Simulation summary

We ran r2SCAN+U on monoclinic O6Ra2ReTi (C2, #5) and found that its volume is 13.5 Å3/atom. When rhombohedral Mg4Mn3Ni6Sb7 (R3, #146) is calculated with DFT-r2SCAN, the maximum magnetic moment on an individual atom is 3.93 Bohr magnetons, the J_s is 0.37 T, the absolute value of the spin polarization at E_F is 12 % and the energy advantage of parallel spin alignment over the best alternative arrangement is 44 meV per magnetic atom. We ran DFT-r2SCAN on rhombohedral Mg2Ru5Sb3 (R-3m, #166) and found that its volume is 15.6 Å3/atom. We ran DFT-HSE06 on rhombohedral NaSbTe2 (R-3m, #166) and found that its calculated direct gap E_g^dir is 1.45 eV. Experimentally, NaSbTe2 (alloy, Fm-3m) has a band gap of 0.47 eV. We ran DFT-PBE on rhombohedral F13Ga3Zn2 (R-3m, #166) and found that its crystal density is 2.28 g/cm³, its E_compound − E_competing phases is 31 meV per atom and its atomization energy per atom is 3.86 eV/atom. We ran DFT-PBE on orthorhombic LaPS (Imm2, #44) and found that its volume is 22.9 Å3/atom. When tetragonal Cr2KTe2 (I4/mmm, #139) is calculated with DFT-PBE, the crystal density is 4.81 g/cm³, the atomization energy per atom is 3.09 eV/atom and the N(E_F) is 0.63 per eV per atom. When rhombohedral Mn5SbTe8 (R-3m, #166) is calculated with DFT-HSE06, the calculated electronic band gap is 0.67 eV. We ran constrained RPA (on PBEsol's bands without spin) on K3CrF6 (Fm-3m) and found that its Hubbard parameter U of the frontier d bands in the constrained random-phase approximation is 6.9 eV, its intra-atomic exchange parameter J_cRPA for the frontier d states is 0.52 eV, its U_cRPA/W for the frontier d states is 53.44 and its energy cost of moving an electron between two ions divided by the hopping broadening of its orbitals is 63.15. We ran DFT-r2SCAN on cubic CmH2 (Fm-3m, #225) and found that its calculated electronic band gap is 0.00 eV. We ran DFT-PBE on tetragonal BaLaO4Sc (I4mm, #107) and found that its net spin moment is 0.00 μB per atom. We ran DFT-HSE06 on rhombohedral Ba5Cl2H8 (R3m, #160) and found that its calculated electronic band gap is 1.52 eV. We ran DFT-HSE06 on orthorhombic As2CsKNi (Pmma, #51) and found that its calculated electronic band gap is 1.53 eV. When rhombohedral Cl6Sn2Zn (R3, #146) is calculated with r2SCAN+rVV10, the net spin moment is 0.00 μB per atom. We ran DFT-r2SCAN on tetragonal Ni2Se2Tl (I4/mmm, #139) and found that its compression modulus is 48 GPa. When monoclinic N2O2SnZn3 (Pm, #6) is calculated with DFT-HSE06, the calculated direct gap E_g^dir is 0.84 eV.